Simulation summary

## V3B4 (Immm), at a pressure of 6 GPa
PBEsol results
mean atomic volume: 8.2 Å³ per atom
experimental value: V3B4 (Immm) at ambient pressure: volume = 8.52 Å³/atom (diffraction)